First-principles data

1. intermetallic W4CoCuAl10 in Pmmm: PBEsol bulk modulus B0 166 GPa
2. BaPt2Zn4 in P42/mnm, Ir substituting for Pt, 1 in 8: r2SCAN cell length a 7.951 Å, unit-cell edge length c 4.080 Å, average distance from the dopant site to its 6 nearest neighbors 2.590 Å, relative change in mean atomic volume -0.295 %
3. Mg2ZnO3 (magnesium zinc oxide) in Ama2, Mg_i[0] center, 24-atom cell, from the pure elements: MACE-MPA-0 (machine-learned potential) E_form -0.9 eV
4. Y2Li2I5Br3 in Cm: PET-MAD-S 1.6+D3(BJ) (machine-learned potential) bulk modulus B0 14 GPa
5. intermetallic TiNbRuAl5 in P4/mmm: TPSS density of states within about 0.4 eV of the Fermi energy 0.650 states/eV per atom
6. Cu4MnSe4 (copper manganese selenide) in I-42m, (001) surface, 16.7 Å film: optPBE-vdW density of states within about 0.2 eV of the Fermi energy 0.436 states/eV per atom, spin polarization near EF 86.45 %, maximum local spin moment 3.348 Bohr magnetons
7. KAgSe (potassium silver selenide) in P4/nmm, (100) surface, 4.4 Å film: r2SCAN+D3(BJ)-ATM ionization potential (IP) 2.6 eV
8. RuBaO4F in C2/m, N_O center (site 3 of 3), 1 in 16: PBEsol total spin magnetic moment of the cell 3 Bohr magnetons, maximum local spin moment 0.401 Bohr magnetons
9. intermetallic VMo (001) in P4/nmm, 12.2 Å film: r2SCAN+D3(BJ)+SOC (remark: doubtful: it includes the strain energy of another functional's geometry) surface energy per unit area 4.1 J/m²
10. intermetallic HfIrSn, (110) slab, about 9 Å thick, with Pt for the outermost Ir: BEEF-vdW density of states within about 0.2 eV of the Fermi energy 0.975 states/eV per atom
11. intermetallic LaYMg5Cd in P4/mmm: PBEsol density of states within about 0.4 eV of the Fermi energy 0.463 states/eV per atom, arithmetic mean of the Voigt and Reuss shear moduli 27.44 GPa, modulus of elasticity (Hill average) 67.94 GPa, elastic stiffness c11 87.43 GPa, elastic stiffness c12 9.73 GPa, elastic stiffness c13 32.56 GPa
12. Ca2MnBiO6 in C2/m, (010) surface, 11.1 Å film: PBEsol (remark: not the ground state) density of states within about 0.2 eV of the Fermi energy 0.301 states/eV per atom, spin polarization near EF 77.97 %, maximum local spin moment 2.240 Bohr magnetons
13. Mg2Al3B10 (magnesium aluminum boride) in P6/mmm: WC density of states within about 0.4 eV of the Fermi energy 0.101 states/eV per atom
14. intermetallic AuAg3In8 (111) in Pm-3m, 11.4 Å film: optB88-vdW (remark: doubtful) density of states within about 0.2 eV of the Fermi energy 0.311 states/eV per atom
15. intermetallic Y2Pd4CuGa3 in C222, Ni_Pd center (site 2 of 3), 1 in 12: PBEsol (remark: doubtful: it relaxed to a cell whose proportions differ from the given one's by over 8%) density of states within about 0.4 eV of the Fermi energy 0.520 states/eV per atom
16. FeO (iron oxide) in Fm-3m: HSEsol maximum local spin moment 3.713 Bohr magnetons; vs experimental value: ordered moment 4.03 μB (for Fe, for the composition Fe₀.₉₉O, at 8 K, by neutron diffraction, on a powder)